| Crystal | Symmetry | Case | Theory | Result | observed |
|---|---|---|---|---|---|
| monoclinic LaIO4 | Cc | - | r2SCAN+D4 | formation energy -1.87 eV atom⁻¹ | - |
| γ-magnesium orthogermanate | - | - | r2SCAN | cell volume per atom 10.0 Å³ per atom | volume = 10.01 Å³/atom (diffraction) |
| ZnGe2Se3 | P3m1 | - | HSE06 | theoretical minimum direct band gap 1.47 eV | - |
| trigonal Mg2Zn2Ta2O9 | P-3c1 | - | r2SCAN+rVV10 | formation energy -2.75 eV atom⁻¹ | - |
| tetragonal Tc2PdAl2 | I4/mmm | - | isotropic Eliashberg theory in PBEsol | T_c (isotropic Migdal–Eliashberg) 0.0 K | - |
| rhombohedral Ca3YbN | R3m | - | r2SCAN | formation energy -0.49 eV atom⁻¹ | - |
| MgCl2 | P-31m | gap: HSE06, wavelength: 589, thickness: 500 | an independent-particle absorption spectrum (r2SCAN, shifted to HSE06's gap) | Abbe number 49.7 | - |
| SrAu2Al2 | P4/nmm | - | r2SCAN | formation energy -0.69 eV atom⁻¹ | - |
| trigonal W2MoSe4S2 | P3m1 | - | r2SCAN+D4, averaged at 300 K | average effective mass of holes 0.75 m_0 | - |
| cubic ReBe2 | Fd-3m | - | phonons alone in PBEsol, at 300 K | electron mean free path at 300 K 7.4 nm | - |
| hexagonal Ba2Mg3SiAs2 | P63/mmc | - | r2SCAN+rVV10 | cell volume per atom 28.1 Å³ per atom | - |
| hexagonal KHg(CO3)F | P-6 | - | r2SCAN | theoretical band gap 2.03 eV | - |
| TlSCN | Pbcm | - | DD-r2SCANH with spin-orbit coupling | lowest direct band-to-band transition energy minus band gap in DD-r2SCANH 0.40 eV | - |
| MoAs2Te2 | P3m1 | - | r2SCAN+D4 | electron density-of-states effective mass 2.38 m_0; minimum CB to CB+1 separation ΔE_min around the CBM 0.49 eV; electron effective mass in the lightest direction 0.59 m_0; largest principal value of the conduction-band effective mass tensor 15.94 m_0; CB to CB+1 separation ΔE at the CBM k-point 0.69 eV; valence-band DOS effective mass 1.92 m_0 | - |
| AgSbSe2 | C2/c | - | HSE06 | theoretical band gap 1.60 eV | AgSbSe2 (Fm-3m): band gap = 0.58 eV (298 K) |
| orthorhombic BiBr3 (bismuth tribromide) | Pnnm | - | HSE06 | theoretical minimum direct band gap 3.31 eV | - |
| tetragonal RbBF4 (rubidium fluoroborate) | I41/amd | - | r2SCAN+rVV10 | static dielectric constant ε_0 3.6 | - |
| cubic Li15AgS8 | F-43m | - | r2SCAN+rVV10 | cell volume per atom 15.5 Å³ per atom | - |
| tetragonal CaNiGeN | P4/nmm | - | r2SCAN | formation energy -0.74 eV atom⁻¹ | - |
| cubic SrAgAu4 | F-43m | - | anisotropic Eliashberg theory in PBEsol | T_c (aniso. Eliashberg) 0.0 K | - |
| monoclinic cesium hexabromobismuthate(III) | - | - | r2SCAN+rVV10 | theoretical density 4.51 g/cm^3; energy above the convex hull of competing phases 8 meV per atom; E_coh per atom 3.00 eV atom⁻¹ | - |
| hexagonal La3Ni4Ge2 | P-62m | - | r2SCAN | formation energy -0.55 eV atom⁻¹ | - |
| LiCaAs | Pnma | temperature: 300 | r2SCAN | maximum directional lattice thermal conductivity at 300 K from the Boltzmann transport equation with r2SCAN 6.29 W/m-K; κ_lat along the lowest-conductivity axis (T = 300 K, r²SCAN) 4.07 W/m-K; lattice thermal conductivity anisotropy κ_max/κ_min at 300 K (r2SCAN) 1.5; average LTC at 300 K excluding isotope scattering, from r2SCAN Boltzmann transport calculations 5.42 W/m-K; mean fractional phonon linewidth ⟨Γ/ω⟩ at T = 300 K from r²SCAN 1.4 %; Γ_4ph/Γ_total of heat-carrying phonons at 300 K (r2SCAN, BTE) 10 % | - |
| K2TiS3 | C2/c | - | G0W0 from r2SCAN | minimum direct G0W0 band gap (r2SCAN starting point) 2.60 eV; energy of the minimum direct gap above E_g in r²SCAN-based G₀W₀ 0.00 eV | - |
| hexagonal Ca3O2(OH)2 | P63mc | - | HSE06 | theoretical band gap 5.83 eV | - |
| tetragonal CaNi2Si2 | I4/mmm | - | PBEsol | 300 K nanowire resistivity for a square cross section 8 nm on a side 21.5 μΩ·cm | - |
| tetragonal CaZrN2 | I41/amd | - | HSE06 | theoretical minimum direct band gap 0.94 eV | - |
| ZnAlSbBr2 | C2221 | - | HSE06+D3 | theoretical band gap 1.93 eV | - |
| B1 scandium monoantimonide | - | - | r2SCAN | cell volume per atom 25.4 Å³ per atom | volume = 25.14 Å³/atom (diffraction) |
| Fe | Im-3m | no spin | r2SCAN | cell volume per atom 10.2 Å³ per atom | Fe (Im-3m): volume = 11.70 Å³/atom (8 K, diffraction) |
| monoclinic RbSCN (rubidium thiocyanate) | Cm | - | HSE06 | theoretical band gap 5.36 eV | - |
| Bi(TeO3)F | P21/c | - | r2SCAN+D4 | static dielectric constant ε_0 24.8 | - |